{"compound": "orthorhombic FeNi4", "space_group": "Immm", "method": "PBEsol+DMFT", "largest screened d-shell local moment in the paramagnetic phase [μB]": 2.386, "maximum instantaneous local moment of a d shell [μB]": 2.674}
{"compound": "Sr3Ga2O6", "space_group": "I4/mmm", "method": "DFT-PBEsol", "V/N [Å^3/atom]": 13.5}
{"compound": "rhombohedral SnGe2Sb2Te6", "space_group": "R3m", "system": "under 4 GPa pressure", "method": "DFT-HSE06", "DOS within ~0.4 eV of E_F [states/eV per atom]": 0.189}
{"compound": "L12 Fe3Pt", "method": "r²SCAN+SOC", "net magnetic moment μ [Bohr magnetons per atom]": 2.33, "experimental value": "saturation moment per atom 2.2 μB (Cu3Au (L1_2) type, ordered, extrapolated to 0 K, magnetization)"}
{"compound": "orthorhombic Y3GaSe2", "space_group": "Immm", "system": "under biaxial strain of +2% in the (001) plane", "method": "MS-B86bl", "DOS within ~0.2 eV of E_F [states/eV per atom]": 0.234}
{"compound": "cubic Ba2VSbO6", "space_group": "Fm-3m", "method": "PET-OMat-S (machine-learned potential)", "remark": "without LO-TO splitting", "highest Γ-point phonon frequency [cm⁻¹]": 735}
{"compound": "MgZnPb2As4", "space_group": "I-4", "method": "r²SCAN+SOC", "computed energy band gap [eV]": 0.00}
{"compound": "trigonal Pb2Sn2CdTe5", "space_group": "P3m1", "method": "DFT-PBEsol", "remark": "doubtful", "ε_∞ (isotropic average)": 24.72, "polarization-averaged long-wavelength refractive index": 4.972}
{"compound": "orthorhombic AlNbO4", "space_group": "Cmmm", "system": "uniaxially strained by +1.5% along [100]", "method": "DFT-PBEsol", "V/N [Å^3/atom]": 10.4}
{"compound": "monoclinic Mn6Bi3Se2S", "space_group": "C2/m", "method": "PBEsol+DMFT", "remark": "not the ground state", "largest screened d-shell local moment in the paramagnetic phase [μB]": 4.065, "maximum instantaneous local moment of a d shell [μB]": 4.138}
{"compound": "orthorhombic Co2Al2PbSi", "space_group": "Imma", "method": "rev-vdW-DF2", "DOS within ~0.4 eV of E_F [states/eV per atom]": 0.458, "spin polarisation near the Fermi level [%]": 7.22, "max. atomic spin moment m_s [μB]": 0.522}
{"compound": "rhombohedral CdZn3STe3", "space_group": "R3m", "method": "DFT-r2SCAN", "V/N [Å^3/atom]": 27.7}
{"compound": "L10 NiFe", "space_group": "P4/mmm", "method": "r²SCAN+SOC", "net magnetic moment μ [Bohr magnetons per atom]": 1.77, "experimental value": "Fe0.5Ni0.5 (alloy, Fm-3m): saturation moment per atom 1.69 μB (experimental value quoted from Swartzendruber et al.)"}
{"compound": "trigonal Cd3HgSn4Se4", "space_group": "P3m1", "method": "DFT-HSE06", "remark": "doubtful: this method may have relaxed the cell to another structure than the given one", "computed energy band gap [eV]": 0.74}
{"compound": "RbMg4SbBi2", "space_group": "P4/mmm", "method": "DFT-PBEsol", "reciprocal of the direction-averaged inverse hole effective mass [m_e]": 0.413, "Voigt–Reuss–Hill shear modulus [GPa]": 12.50, "Young's modulus (Voigt–Reuss–Hill average) [GPa]": 31.76, "elastic constant C11 [GPa]": 58.81, "elastic constant C12 [GPa]": 9.50}
{"compound": "2H beta-GaSe", "method": "HSE06+D3", "lowest zone-center optical phonon frequency (negative if imaginary) [cm⁻¹]": 10.30}
{"compound": "TiCu4Al", "space_group": "Cmmm", "method": "MS2", "DOS within ~0.2 eV of E_F [states/eV per atom]": 0.286}
{"compound": "hexagonal MnB2", "space_group": "P6_3/mmc", "system": "lattice fixed to that of WB2", "method": "OFR2", "net magnetic moment μ [Bohr magnetons per atom]": 0.83, "experimental value": "unstrained MnB2 (AlB2 type, P6/mmm): saturation moment per atom 0.0833 μB (bulk magnetic measurements)"}
{"compound": "AuIn2", "space_group": "I4/mcm", "method": "DFT-HSE06", "V/N [Å^3/atom]": 22.3, "experimental value": "AuIn2 (Fm-3m): volume 22.91 Å³/atom (diffraction)"}
{"compound": "rhombohedral Ga2Al2BSb5", "space_group": "R3m", "method": "DFT-PBEsol", "V/N [Å^3/atom]": 26.6}
{"compound": "hexagonal Sr2PdGa3", "space_group": "P-6m2", "method": "DFT-r2SCAN", "formation energy from the elements [eV/atom]": -0.64}
{"compound": "ZnHfN2", "space_group": "R-3m", "method": "DFT-PBEsol", "elastic constant C44 [GPa]": -4.26}
{"compound": "PtAlSi", "space_group": "F-43m", "method": "SG4", "bulk elastic modulus [GPa]": 164}
{"compound": "tetragonal KNaMg2Bi2", "space_group": "P4mm", "method": "B3LYP", "V/N [Å^3/atom]": 32.6}
{"compound": "tetragonal Zr4Ag", "space_group": "I4/mmm", "method": "DFT-HSE06", "V/N [Å^3/atom]": 22.1}
{"compound": "orthorhombic ScCoPtAg", "space_group": "Pmmm", "method": "DFT-PBEsol", "remark": "doubtful: the cell and its end members may not have kept one structure", "mixing energy relative to ScPt2Ag and ScCo2Ag in the P4/mmm structure [meV atom⁻¹]": 6.120}
{"compound": "Ni3Sn-type Ni3In", "system": "-2.4% strain along [1-100], no Poisson relaxation", "method": "DFT-PBEsol", "net magnetic moment μ [Bohr magnetons per atom]": 0.12}
{"compound": "Ga5P4Sb", "space_group": "I-4m2", "method": "PBEsol+D3(BJ)", "electron band mass [m_e]": 0.19}
{"compound": "rock-salt InP", "space_group": "Fm-3m", "method": "HISS", "DOS within ~0.2 eV of E_F [states/eV per atom]": 0.406, "mean Fermi velocity ⟨v_F⟩ [10⁵ m/s]": 7.634}
{"compound": "C15 NbCr2", "space_group": "Fd-3m", "system": "+1% biaxial strain in the (001) plane", "method": "DFT-r2SCAN", "DOS within ~0.2 eV of E_F [states/eV per atom]": 0.990, "total energy per atom referenced to zero strain [meV atom⁻¹]": 1.803, "half-trace of the in-plane stress tensor (compression negative) [GPa]": 2.092}
{"compound": "VPd2Pt", "space_group": "P4/mmm", "method": "DFT-PBEsol", "computed energy band gap [eV]": 0.00}
{"compound": "monoclinic Cd2Hg4SOTe4", "space_group": "C2", "method": "SevenNet-0+D3(BJ) (machine-learned potential)", "remark": "doubtful: it relaxed to a cell whose proportions differ from the given one's by over 8%", "V/N [Å^3/atom]": 29.8}